1. Na2MoO4 [Fd-3m], biaxially strained by +2% in the (001) plane: CHGNet 0.3.0 (machine-learned potential) E_strained − E_unstrained 2.741 meV atom⁻¹, average in-plane stress (tensile positive) 1.454 GPa
2. CaTa2O6 [Fm-3m]: r2SCAN meta-GGA G_VRH 117.6 GPa, E_VRH 300.1 GPa, elastic constant C11 502.1 GPa, elastic constant C12 84.16 GPa, elastic constant C44 78.42 GPa
3. MoP [P-6m2], +3.6% uniaxial deformation along [11-20], cell otherwise fixed: GGA-PBE N(E) within ~0.2 eV of E_F 0.456 states/eV per atom, Fermi velocity averaged over the Fermi surface 5.468 10⁵ m/s, E_strained − E_unstrained 18.20 meV atom⁻¹, uniaxial tensile stress (negative in compression) 10.89 GPa
4. YInAl2O6 [R32]: GGA-PBE directional harmonic mean hole mass ⟨1/m_h*⟩⁻¹ 0.750 mₑ
5. RbNaHI [P4mm], +1% strain applied along the [001] axis: GGA-PBE lowest q = 0 optical phonon frequency ν_opt (minus sign if imaginary) 34.78 cm-1, average high-frequency dielectric constant 2.768, mean long-wavelength refractive index 1.664, refractive index difference n_e − n_o -0.054
6. wurtzite MgTe [P63mc], -3.6% biaxial strain in the (0001) plane: rSCAN calculated smallest direct gap 3.042 eV [observed: unstrained MgTe (β, wurtzite, P63mc): band gap = 3.49 eV (direct)]
7. zinc-blende AlAs: SevenNet-0 (machine-learned potential) volume per atom 23 Å3/atom [observed: volume = 22.67 Å³/atom (diffraction)]
8. WMoSeSTe2 [P3m1], +1.6% uniaxial deformation along [11-20], cell otherwise fixed: rev-vdW-DF2 effective mass of electrons 0.87 mₑ